Simulation summary

Compound & Symmetry & observed & Theory & Average volume per atom [Å³/atom] \\
\hline
half-Heusler HfCoSb & - & - & r²SCAN+rVV10 & 18.1 \\
Mo$_6$PtZn$_3$N$_2$ & No. 155 & - & r²SCAN & 13.1 \\
Ni(BF$_4$)F & No. 85 & - & r²SCAN+U & 10.8 \\
molybdenum phosphide & No. 187 & volume = 14.35 Å³/atom (diffraction) & r²SCAN & 14.4 \\
ReN2 & P21/c & - & r²SCAN & 10.1 \\
gallium telluride & No. 194 & GaTe (C2/m): volume = 29.94 Å³/atom (diffraction) & r²SCAN & 31.9 \\
Ca$_5$YGe$_3$ & No. 62 & - & r²SCAN & 27.8 \\
CsTi$_4$W$_6$In$_4$ & No. 123 & - & r²SCAN+rVV10 & 22.0 \\